When rhombohedral Sc₂SnAs (space group No. 166) is calculated with PBEsol, the Poisson's ratio (Hill) is 0.289, the longitudinal wave velocity of the polycrystalline aggregate is 4.875 km/s, the vt (polycrystal) is 2.654 km/s and the Debye temperature from elastic constants is 314.8 K.

When orthorhombic Fe₆Al₃VSi₂ (space group No. 65) (ε_[001] = +0.8%, uniaxial) is calculated with r2SCAN (remark: without LO-TO splitting), the highest Γ-point phonon frequency is 401 cm^-1.

We ran r2SCAN on AgCaCoH6 (space group F-43m) (remark: doubtful: two programs disagree under PBEsol) and found that its lowest zone-centre optic mode frequency (negative when imaginary) is 82.76 cm^-1.

We ran PBE0 on cubic VFeSb and found that its calculated direct band gap is 2.835 eV.

When monoclinic Cd₂SnSe₃S (space group No. 8) is calculated with PBEsol (remark: doubtful), the static k value is 10.6.

When rhombohedral In₃S (space group No. 166) is calculated with HSE06 (remark: doubtful: it includes the strain energy of another functional's geometry), the ΔHf is -0.20 eV per atom.

When cubic LiZrRhSn (space group No. 216) is calculated with LDA, the ΔHf is -0.83 eV per atom.

We ran SCAN+rVV10 on orthorhombic Ag₂GeSTe₂ (space group No. 36) (remark: doubtful: it includes the strain energy of another functional's geometry) and found that its ΔHf is -0.08 eV per atom.

When Li2Sc2STe3 (space group C2) is calculated with HSE06, the me* is 0.98 m₀.

We ran PET-MAD-S 1.6+D3(BJ) (machine-learned potential) on tetragonal AgAlSiS₄ (space group No. 82) and found that its B0 is 44 GPa.

We ran PBEsol on double perovskite LiLa₂NbO₆ (shear strain of +1.5% between the [001] and [010] directions) (remark: without LO-TO splitting) and found that its highest Γ-point phonon frequency is 706 cm^-1.

We ran HISS on tetragonal BaSrCa₂P₂O (space group No. 107) (ε_[001] = +1%, uniaxial) and found that its calculated direct band gap is 1.789 eV, its strain energy Es is 0.646 meV/atom and its uniaxial normal stress (compression negative) is 0.828 GPa.

When GaAlB2N4 (space group R3m) (+1% biaxial strain in the (0001) plane) is calculated with PBEsol, the volume per atom is 8.5 Å^3/atom.

When trigonal tristrontium diphosphide (Sr₃P₂) (space group No. 164) is calculated with revM06, the calculated Eg is 2.36 eV.

When rhombohedral NbZrCN (space group No. 160) is calculated with rVV10, the volume per atom is 12.0 Å^3/atom.

We ran PET-MAD-S 1.6+D3(BJ) (machine-learned potential) on monoclinic Sn₃S₄Se₂ (space group No. 12) (ε_[010] = -3%, uniaxial) and found that its volume per atom is 23.8 Å^3/atom.

We ran TPSS on B2 LiPd (biaxially strained by +1% in the (111) plane) and found that its calculated Eg is 0.00 eV.

When triclinic Cs₂Ge₂TeSeS₄ (space group No. 1) is calculated with WC, the me* is 0.91 m₀.

We ran PBEsol on rhombohedral MgLaCuAu (space group No. 160) (lattice parameters set to MgLaPtAu values) and found that its basal-plane ρλ is 9.545 10⁻¹⁶ Ω m² and its out-of-plane (c-axis) ρλ product is 23.99 10⁻¹⁶ Ω m².

When Hf2S (space group P63/mmc) (+1.5% biaxial strain in the (0001) plane) is calculated with MACE-MPA-0 (machine-learned potential), the volume per atom is 20.0 Å^3/atom.

When trigonal SnSiC (space group No. 164) is calculated with HSE06 (remark: doubtful), the calculated Eg is 0.35 eV.

We ran LDA on cubic Cr₃PtN (space group No. 221) (remark: not the ground state; doubtful) and found that its average DOS within approximately ±0.2 eV of the Fermi level is 1.479 states/eV per atom.

We ran SCAN+rVV10 on tetragonal CaY₂Au₃ (space group No. 123) and found that its average DOS within approximately ±0.2 eV of the Fermi level is 0.608 states/eV per atom.

When tetragonal Hf₄IrAu (space group No. 123) (ε_[001] = +3%, uniaxial) is calculated with LDA (remark: doubtful), the strain energy Es is 5.408 meV/atom.

When monoclinic In₂Al₂PAs₃ (space group No. 8) (lattice parameters set to Ga₂Al₂PAs₃ values) is calculated with r2SCAN, the lowest zone-centre optic mode frequency (negative when imaginary) is 26.45 cm^-1, the average high-frequency dielectric constant is 8.805 and the directionally averaged long-wavelength refractive index is 2.967.

We ran HSE06 on beta-cristobalite SiO2 (space group I-42d) (+3% shear strain between [110] and [001]) (remark: without LO-TO splitting) and found that its highest Γ-point phonon frequency is 1163 cm^-1. In the lab, unstrained SiO2 (rutile (stishovite), P42/mnm) shows a highest zone-centre phonon of 967 cm⁻¹ (Raman scattering).

We ran r2SCAN on rhombohedral Cd₃Sn₂Se₄Te (space group No. 160) and found that its density is 6.588 g cm⁻³, its mean nearest-neighbour distance is 2.926 Å, its cell length a is 4.182 Å, its c is 50.82 Å and its ⟨dNN⟩ (Cd site, 6-fold coordination) is 2.924 Å.

We ran HISS+SOC on hexagonal tungsten monohydride (WH) (space group No. 194) ((0001)-plane biaxial strain: -4.5%, cell clamped out of plane) (remark: without LO-TO splitting) and found that its highest Γ-point phonon frequency is 1243 cm^-1.

We ran PBEsol on hexagonal La₂Pd₂SiAs (space group No. 187) and found that its lowest zone-centre optic mode frequency (negative when imaginary) is 27.94 cm^-1, its phonon-limited in-plane resistivity ρab at 300 K is 51.45 uOhm cm, its c-axis ρe-ph at 300 K is 386.2 uOhm cm, its electron-phonon coupling strength λ is 0.786 and its electron MFP at 300 K is 3.826 nm.

When rhombohedral KH₃N₃C₃O₃Cl (space group No. 160) is calculated with PBEsol (remark: doubtful: it relaxed to a cell whose proportions differ from the given one's by over 8%), the harmonic average of the effective mass of holes over crystal directions is 5.774 m₀, the elastic constant C11 is 15.17 GPa, the elastic constant C12 is 11.88 GPa, the elastic constant C13 is 3.20 GPa and the elastic constant C33 is 3.45 GPa.

We ran r2SCAN on Ga5N4Sb (space group Imm2) and found that its volume per atom is 13.9 Å^3/atom.

We ran PET-OMat-S (machine-learned potential) on tetragonal Cs₂K₂Mg₄SbP₃ (space group No. 107) (lattice parameters set to Cs₂K₂Mg₄SbAs₃ values) (remark: without LO-TO splitting) and found that its highest Γ-point phonon frequency is 318 cm^-1.